Computed values

Task: estimate the PBEsol+U result for Ba2CrSbO6 [Fm-3m, #225].
Answer: atomic volume 13.0 Å³ per atom

Task: estimate the vdW-DF-C09 result for MgCdInBi [Pmmm, #47] (under uniaxial strain of -1.6% in the [001] direction) (remark: doubtful: the differences between the cells may be largely numerical noise or rounding; without LO-TO splitting).
Answer: highest phonon wavenumber at q = 0 (without LO–TO splitting) 185 cm^-1

Q: What does r²SCAN give for Sr5Mg [P4/mmm, #123] (cell parameters taken from Ca5Mg)?
A: The electronic DOS in a window of about ±0.2 eV centered on the Fermi energy is 0.998 states/eV per atom, the direction-averaged ωp is 2.238 eV, the free-carrier plasma energy in the ab plane is 2.536 eV, the c-axis Drude plasma frequency is 1.472 eV, the (ρλ)_avg over directions is 36.12 10⁻¹⁶ Ω m² and the ab-plane ρ × λ is 29.84 10⁻¹⁶ Ω m².

Task: estimate the M06-HF result for wurtzite BP [P63mc, #186] (biaxially strained by -2% in the (0001) plane).
Answer: theoretical Eg 5.11 eV
Measurements on unstrained BP (zinc blende, F-43m) find a band gap of 2.0 eV.

Task: estimate the LDA result for 1T-TiS2 [P-3m1] (+2% uniaxial strain along [11-20]).
Answer: atomic volume 17.5 Å³ per atom
When unstrained TiS2 (P-3m1) is measured, the volume is 19.14 Å³/atom (diffraction).

Task: estimate the HSE06+D3(BJ) result for Hg2Te2Se3S [Cm].
Answer: frequency of the lowest Γ-point optical mode (negative values denote imaginary frequencies) -66.20 cm^-1

Q: What does HSE06 give for NbV3Ni2 [Fmm2, #42] (cell parameters taken from Ta3NbNi2) (remark: without LO-TO splitting)?
A: The highest phonon wavenumber at q = 0 (without LO–TO splitting) is 300 cm^-1.

Task: estimate the LDA result for LiAgTe [F-43m, #216].
Answer: heat of formation -0.55 eV per atom

Task: estimate the HSE06 result for W2CuRh [Pmm2, #25].
Answer: atomic volume 14.1 Å³ per atom

Task: estimate the AM05 result for ZrTiFeAl3 [R3m, #160].
Answer: atomic volume 15.5 Å³ per atom

Q: What does EAM (force field) give for CuPt4 [Fmmm]?
A: The highest Γ-point phonon frequency of the simulation cell is 215.8 cm^-1.

Q: What does GGA-PBEsol give for SiTe2 [I-42d, #122] (+1.6% uniaxial deformation along [001], cell otherwise fixed)?
A: The strain energy per atom is 0.576 meV atom⁻¹ and the axial stress under uniaxial loading (tensile positive) is 0.398 GPa.

Task: estimate the HSE06 result for Y2NiAuC [P4/mmm, #123] (cell parameters taken from Y2NiCuC).
Answer: net magnetic moment μ 0.12 μ_B/atom

Q: What does PET-MAD-S 1.6+D3(BJ) (machine-learned potential) give for tetradymite-type Bi2Te2Se (+1.8% [11-20]/[1-100] shear strain) (remark: without LO-TO splitting)?
A: The highest phonon wavenumber at q = 0 (without LO–TO splitting) is 151 cm^-1.
Measurements on unstrained Bi2Te2Se (ordered tetradymite, quintuple layers Te-Bi-Se-Bi-Te, R-3m) find a highest zone-centre phonon of 154.6 cm⁻¹ (single crystal, 10 K, Raman scattering).

Task: estimate the WC result for Ni2GaAl [P4/mmm, #123].
Answer: atomic volume 11.9 Å³ per atom

Q: What does evGW0@r²SCAN give for Cs2H2FI3 [Fmm2, #42]?
A: The theoretical Eg is 6.11 eV.